{"formula": "K₂RbBiCl₆", "sg": "Fm-3m", "xc": "GGA-PBEsol", "V/N [Å3/atom]": 37.2}
{"formula": "NiAs-type NiS", "experiment": "volume = 13.60 Å³/atom (diffraction)", "xc": "DFT-LDA", "V/N [Å3/atom]": 12.5}
{"formula": "InBSb2", "sg": "P-4m2", "case": "-1% biaxial strain in the (001) plane", "xc": "r²SCAN", "V/N [Å3/atom]": 25.6}
{"formula": "NiFe", "sg": "R-3m", "experiment": "NiFe (P4/mmm): volume = 11.49 Å³/atom (diffraction)", "xc": "SevenNet-l3i5 (machine-learned potential)", "V/N [Å3/atom]": 10.6}
{"formula": "ordered MoS₁.₅Se₀.₅", "sg": "P-3m1", "xc": "r2SCAN+D3(BJ)", "V/N [Å3/atom]": 18.5}
{"formula": "ordered Ta₀.₂₅Nb₀.₇₅N", "sg": "Pmm2", "case": "external pressure of 1.5 GPa", "xc": "PET-OMAD-S (machine-learned potential)", "V/N [Å3/atom]": 10.6}
{"formula": "Mg₆ZnO₇", "sg": "R-3m", "case": "+2% [11-20] uniaxial strain", "xc": "MACE-MPA-0 (machine-learned potential)", "V/N [Å3/atom]": 9.8}
{"formula": "NbSi₃C₂Ge₂", "sg": "P3m1", "case": "external pressure of 6 GPa", "xc": "PET-OMat-S (machine-learned potential)", "V/N [Å3/atom]": 14.1}
{"formula": "Cu", "sg": "Fm-3m", "experiment": "volume = 11.81 Å³/atom (diffraction)", "xc": "BLYP", "V/N [Å3/atom]": 12.4}
{"formula": "TiMoSe₄", "sg": "P-3m1", "xc": "r2SCAN+rVV10", "V/N [Å3/atom]": 21.1}
{"formula": "Cu2InAlSe4", "sg": "P-3m1", "xc": "SevenNet-l3i5 (machine-learned potential)", "V/N [Å3/atom]": 24.8}
{"formula": "CuAl2-type Ta2Ni", "sg": "I4/mcm", "experiment": "volume = 15.55 Å³/atom (diffraction)", "xc": "SevenNet-l3i5 (machine-learned potential)", "V/N [Å3/atom]": 15.7}
{"formula": "Nb2SiC", "sg": "P4/mmm", "xc": "GGA-PBEsol", "V/N [Å3/atom]": 13.9}
{"formula": "ordered AlAs₀.₅P₀.₅", "sg": "P-4m2", "case": "-0.5% [110] uniaxial strain", "xc": "r²SCAN", "V/N [Å3/atom]": 21.7}
{"formula": "ordered Cs₀.₅Rb₀.₅SrI₃", "sg": "P4/mmm", "xc": "GGA-PBEsol", "V/N [Å3/atom]": 50.8}
{"formula": "ordered HfSnS₃.₅Te₀.₅", "sg": "Cm", "case": "external pressure of 4 GPa", "xc": "PET-OMAD-S (machine-learned potential)", "V/N [Å3/atom]": 21.8}
{"formula": "ordered Ga₀.₅Al₀.₅N", "sg": "P3m1", "case": "-1% [0001] uniaxial strain", "xc": "DFT-LDA", "V/N [Å3/atom]": 10.6}
{"formula": "ordered Sn₀.₂₅Si₀.₂₅Ge₀.₅", "sg": "Pm", "xc": "GFN1-xTB (tight binding)", "V/N [Å3/atom]": 25.2}
{"formula": "WTiO₄", "sg": "P-42₁m", "case": "+4.5% (001) biaxial strain", "xc": "CHGNet 0.3.0 (machine-learned potential)", "remark": "doubtful: it relaxed to a cell whose proportions differ from the given one's by over 8%", "V/N [Å3/atom]": 12.0}
{"formula": "AsGaAl2N4", "sg": "P-42m", "xc": "SevenNet-l3i5 (machine-learned potential)", "V/N [Å3/atom]": 12.0}
{"formula": "ordered Cd₀.₅Hg₀.₅S", "sg": "P-4m2", "xc": "Stillinger-Weber (force field)", "V/N [Å3/atom]": 25.0}
{"formula": "W₃Ru", "sg": "P2/m", "xc": "GGA-PBEsol", "V/N [Å3/atom]": 15.2}
{"formula": "zinc-blende InP", "sg": "F-43m", "experiment": "volume = 25.27 Å³/atom (diffraction)", "xc": "GGA-PBEsol", "V/N [Å3/atom]": 25.4}
{"formula": "NiAuSn₈", "sg": "C222", "xc": "SevenNet-0 (machine-learned potential)", "V/N [Å3/atom]": 24.8}
{"formula": "Au5Sb", "sg": "R32", "xc": "GGA-PBE", "V/N [Å3/atom]": 19.0}
{"formula": "LaRhGe₃", "sg": "I4mm", "case": "+2% (001) biaxial strain", "xc": "GGA-PBE", "V/N [Å3/atom]": 20.7}
{"formula": "Ga₂NP", "sg": "P3m1", "xc": "GGA-PBEsol", "V/N [Å3/atom]": 15.5}
{"formula": "ordered Ge₀.₆₂₅Si₀.₃₇₅", "sg": "P3m1", "xc": "SevenNet-0 (machine-learned potential)", "V/N [Å3/atom]": 22.3}
{"formula": "Sb₂S₂Te", "sg": "I4/mmm", "case": "external pressure of 2 GPa", "xc": "GGA-PBE", "V/N [Å3/atom]": 25.2}
{"formula": "ZrSi2O6", "sg": "C222", "xc": "PET-MAD-S 1.6 (machine-learned potential)", "V/N [Å3/atom]": 17.0}
{"formula": "purple plague (AuAl₂)", "sg": "Fm-3m", "experiment": "volume = 18.00 Å³/atom (diffraction)", "xc": "CHGNet 0.3.0 (machine-learned potential)", "V/N [Å3/atom]": 18.5}
{"formula": "zinc-blende ZrC", "sg": "F-43m", "experiment": "ZrC (Fm-3m): volume = 12.98 Å³/atom (298 K, diffraction)", "xc": "r²SCAN", "V/N [Å3/atom]": 16.5}